{"formula": "rhombohedral MgGePBi", "sg": "#160", "case": "-1.6% uniaxial strain along [1-100]", "xc": "PBE+D3(BJ)", "remark": "doubtful", "density of states within about 0.2 eV of the Fermi level [states/eV per atom]": 0.352}
{"formula": "rhombohedral Pb6SnS7", "sg": "#148", "case": "-3% uniaxial strain along [11-20]", "xc": "PET-OMAD-S (machine-learned potential)", "energy relative to the unstrained cell [meV/atom]": 2.999, "uniaxial stress, positive in tension [GPa]": -1.246}
{"formula": "NbWCN", "sg": "Pmma", "case": "-3% biaxial strain in the (001) plane", "xc": "PBEsol", "density of states within about 0.2 eV of the Fermi level [states/eV per atom]": 0.225, "energy relative to the unstrained cell [meV/atom]": 45.03, "mean in-plane stress, positive in tension [GPa]": -24.07}
{"formula": "tetragonal Hf2Pd", "sg": "#139", "xc": "PET-OMAD-S (machine-learned potential)", "volume [Å³/atom]": 19, "expt.": "volume = 19.48 Å³/atom (diffraction)"}